DFT results

We ran PBE0@PBE on cadmium sulphide in P6₃/mmc and found that its calculated lowest direct bandgap is 2.327 eV. When CdS (P63mc) is measured, the band gap is 2.42 eV.
When NaCl-type calcium sulfide (-0.75% biaxial strain in the (001) plane) is calculated with PBE0, the calculated lowest direct bandgap is 5.187 eV. Experiment gives unstrained CaS (NaCl structure, Fm-3m) a smallest direct gap of 5.34 eV (2 K, at X).
When thallium bismuth selenide in R3̄m is calculated with r2SCAN meta-GGA, the calculated lowest direct bandgap is 0.398 eV.
When SnSi₃ in P3m1 (-0.8% biaxial strain in the (0001) plane) is calculated with PBE0, the calculated lowest direct bandgap is 1.491 eV.
We ran DFT (PBEsol) on ZrSiC₂ in R3m and found that its calculated lowest direct bandgap is 0.968 eV.
We ran GW (G0W0@PBE) on zinc-blende magnesium selenide in F4̄3m and found that its calculated lowest direct bandgap is 4.139 eV. Measurements on it find a band gap of 4.0 eV (zincblende).
We ran DFT (PBEsol) on TiSiC2 in P-4m2 and found that its calculated lowest direct bandgap is 0.364 eV.
When c-boron nitride (-4.5% biaxial strain in the (001) plane, other dimensions held) is calculated with DFT (PBE), the calculated lowest direct bandgap is 9.032 eV. Experiment gives BN (hexagonal (h-BN), P63/mmc) a smallest direct gap of 6.4 eV (film, 300 K, photocurrent spectroscopy).
When cubic cadmium telluride is calculated with DFT (PBE), the calculated lowest direct bandgap is 0.563 eV. In the lab, CdTe (F-43m) shows a band gap of 1.44 eV (cubic, direct).
When HfPtSi in F-43m (+1.5% biaxial strain in the (111) plane, other dimensions held) is calculated with DFT (PBE), the calculated lowest direct bandgap is 2.078 eV.
We ran DFT-LDA on LaSF in P4/nmm (+3% biaxial strain in the (001) plane) and found that its calculated lowest direct bandgap is 1.422 eV. When unstrained LaSF (P4/nmm) is measured, the optical gap is 2.8 eV (at an unstated temperature).
When half-Heusler TiNiGe is calculated with DFT (PBEsol), the calculated lowest direct bandgap is 1.355 eV.
When cubic barium fluoride (-1.5% uniaxial strain along [110]) is calculated with DFT (PBE), the calculated lowest direct bandgap is 6.860 eV. In the lab, unstrained BaF2 (fluorite, Fm-3m) shows a smallest direct gap of 11.0 eV (single crystal, Γ15-Γ1 interband transition, above exciton peak, reflection spectra).
We ran DFT-LDA on cubic lithium sulfide and found that its calculated lowest direct bandgap is 4.152 eV.
We ran HSE06@PBE on fluorite-type strontium chloride in Fm3̄m and found that its calculated lowest direct bandgap is 6.844 eV. In experiments on SrCl2 (Fm-3m), the band gap is 7.5 eV.
When cubic zinc sulphide (+2% biaxial strain in the (001) plane) is calculated with DFT (PBE), the calculated lowest direct bandgap is 1.855 eV. Experiment gives unstrained ZnS (sphalerite, F-43m) a band gap of 3.54 eV (298 K).
When zinc-blende SiGe (+0.5% biaxial strain in the (001) plane) is calculated with HSE06 hybrid DFT, the calculated lowest direct bandgap is 2.521 eV.
When rock-salt magnesium oxide (-0.5% biaxial strain in the (001) plane) is calculated with HSE06 hybrid DFT, the calculated lowest direct bandgap is 6.487 eV. As measured, unstrained MgO (rock-salt, Fm-3m) has a band gap of 7.8 eV (approximate).
When TlSe-type thallium indium disulfide is calculated with HSE06 hybrid DFT, the calculated lowest direct bandgap is 1.510 eV. In experiments on TlInS2 (layered, C2/c), the smallest direct gap is 2.58 eV (10 K, absorption and reflection spectroscopy).
When Rb₂PtS₂ in Immm is calculated with HSE06@PBE, the calculated lowest direct bandgap is 3.009 eV.
When TiPdGe in F4̄3m is calculated with HSE03, the calculated lowest direct bandgap is 1.883 eV.
We ran HSE06@PBE on rock-salt sodium bromide (+3% biaxial strain in the (111) plane) and found that its calculated lowest direct bandgap is 5.045 eV. As measured, unstrained NaBr (Fm-3m) has a band gap of 7.7 eV (single crystal).
When InAl₂N₃ in P3m1 is calculated with HSE06 hybrid DFT, the calculated lowest direct bandgap is 2.341 eV.
When zinc-blende ZnSe is calculated with DFT (PBE), the calculated lowest direct bandgap is 1.164 eV. Experimentally, ZnSe (F-43m) has a band gap of 2.58 eV (298 K).
We ran GLLB-SC on B₃N₂As in I4̄m2 (-1.6% biaxial strain in the (001) plane) and found that its calculated lowest direct bandgap is 1.363 eV.
When carbon in Fd3̄m (-2% biaxial strain in the (001) plane) is calculated with HSE06@PBE, the calculated lowest direct bandgap is 6.808 eV. Experiment gives unstrained C (diamond, Fd-3m) a smallest direct gap of 7.4 eV (single crystal, 300 K, type IIa, optical).
We ran PBE+D4 on cubic gallium arsenide (-1.5% biaxial strain in the (001) plane) and found that its calculated lowest direct bandgap is 0.533 eV. In experiments on unstrained GaAs (zincblende, F-43m), the band gap is 1.43 eV.
We ran DFT (PBEsol) on rock-salt quicklime in Fm3̄m (+0.8% uniaxial strain along [111]) and found that its calculated lowest direct bandgap is 3.887 eV. As measured, unstrained CaO (NaCl structure, Fm-3m) has a smallest direct gap of 6.88 eV (2 K, at X).
We ran optB88-vdW on antifluorite sodium oxide (-3% uniaxial strain along [001], other dimensions held) and found that its calculated lowest direct bandgap is 2.189 eV.
We ran GW (G0W0@PBE) on zinc-blende InP in F-43m and found that its calculated lowest direct bandgap is 1.280 eV. In the lab, it shows a band gap of 1.35 eV (300 K).
We ran r2SCAN meta-GGA on h-scandium nitride in P6₃/mmc and found that its calculated lowest direct bandgap is 1.552 eV. In experiments on ScN (rock-salt, Fm-3m), the smallest direct gap is 2.1 eV.
We ran GW (G0W0@PBEsol) on zinc-blende boron arsenide and found that its calculated lowest direct bandgap is 4.106 eV. In experiments on BAs (F-43m), the smallest direct gap is 4.12 eV (zinc blende, 300 K, spectroscopic ellipsometry).